We ran PBE+U on Zn2V2Ta2O9 (P-3c1) and found that its mean atomic volume is 11.7 Å³ per atom. We ran PET-OMat-S+D3(BJ) (machine-learned potential) on Mo1 S2 Te2 W1 (#156) (+3% biaxial strain parallel to (0001)) and found that its mean atomic volume is 21.4 Å³ per atom. When As1 Bi4 Br1 O4 (#12) (-3% biaxial strain parallel to (001)) is calculated with SevenNet-l3i5 (machine-learned potential), the mean atomic volume is 19.5 Å³ per atom. When ordered In0.5Ga0.5P (#156) is calculated with LDA, the mean atomic volume is 22.3 Å³ per atom. In the lab, Ag1 Zr2 (I4/mmm) shows a volume of 21.08 Å³/atom (diffraction). When Ag1 Zr2 (#139) is calculated with RPBE, the mean atomic volume is 22.1 Å³ per atom. As measured, SiC (P63mc) at ambient pressure has a volume of 10.34 Å³/atom (diffraction). When wurtzite SiC (pressure: 5 GPa) is calculated with MEAM (force field), the mean atomic volume is 10.1 Å³ per atom. We ran SevenNet-0 (machine-learned potential) on O4 Sn1 Te1 (#65) and found that its mean atomic volume is 13.6 Å³ per atom. When ordered Cd0.5Mg0.5S (#160) is calculated with PBE+D4, the mean atomic volume is 23.7 Å³ per atom. When Cu6 Ni1 Pt1 (#123) is calculated with PET-OMat-S (machine-learned potential), the mean atomic volume is 12.2 Å³ per atom. We ran MACE-MPA-0 (machine-learned potential) on Ca1 O6 Sr1 Ti1 Zr1 (#82) and found that its mean atomic volume is 12.9 Å³ per atom. We ran PET-OMat-S (machine-learned potential) on Al12 Cu1 Ir3 (#25) (pressure: 5 GPa) and found that its mean atomic volume is 15.1 Å³ per atom. We ran PET-OMat-S (machine-learned potential) on K1 Rb1 S3 (#36) and found that its mean atomic volume is 30.1 Å³ per atom.